First-principles data

With r2SCAN+rVV10, we obtain for tetragonal CsSn₂I₅ (I4/mcm, no. 140) a volume per atom of 40.5 Å^3/atom.
Calculations on monoclinic InAlS₃ (Cc, no. 9) with r²SCAN yield a volume per atom of 24.6 Å^3/atom.
Calculations on hexagonal GdPdP (P6₃/mmc, no. 194) with r²SCAN yield a volume per atom of 19.2 Å^3/atom.
With r²SCAN, we obtain for monoclinic Na₂HfS₃ (C2/m, no. 12) a volume per atom of 20.7 Å^3/atom.
With r²SCAN, we obtain for farringtonite Mg₃(PO₄)₂ (P2₁/c, no. 14) a volume per atom of 12.1 Å^3/atom. In experiments on Mg3(PO4)2 (P21/c), the volume is 12.24 Å³/atom (296 K, diffraction).
Calculations on BaCd2P2 (P-3m1) with r2SCAN+rVV10 yield a volume per atom of 25.3 Å^3/atom.
With r²SCAN, we obtain for orthorhombic Nb₂TcRhAs₂ (Pmn2₁, no. 31) a volume per atom of 15.5 Å^3/atom.
Calculations on tetragonal Sc₂ZrAl (I4/mmm, no. 139) with GGA-PBE yield a volume per atom of 21.3 Å^3/atom.
With r2SCAN+rVV10, we obtain for tetragonal CaCdN (P4/nmm, no. 129) (NM calculation) a volume per atom of 17.3 Å^3/atom.
Calculations on orthorhombic GdNiGe (Pnma, no. 62) with r²SCAN yield a volume per atom of 18.0 Å^3/atom.
With r²SCAN, we obtain for rhombohedral Na₃VO₄ (R3c, no. 161) a volume per atom of 13.9 Å^3/atom.
With r²SCAN, we obtain for rhombohedral Mg₂ScSbO₆ (R3, no. 146) a volume per atom of 11.1 Å^3/atom.
Calculations on monoclinic Y₂CuO₂BrCl₂ (Pm, no. 6) (NM calculation) with r2SCAN+rVV10 yield a volume per atom of 19.9 Å^3/atom.
Calculations on orthorhombic K₂PtF₆ (Pnnm, no. 58) with r2SCAN+rVV10 yield a volume per atom of 14.2 Å^3/atom. Measurements on K2PtF6 (P-3m1) find a volume of 14.81 Å³/atom (diffraction).
Calculations on TaPtGa (F-43m) with r²SCAN yield a volume per atom of 18.2 Å^3/atom.
Calculations on MgCu4In (F-43m) with r²SCAN yield a volume per atom of 14.2 Å^3/atom.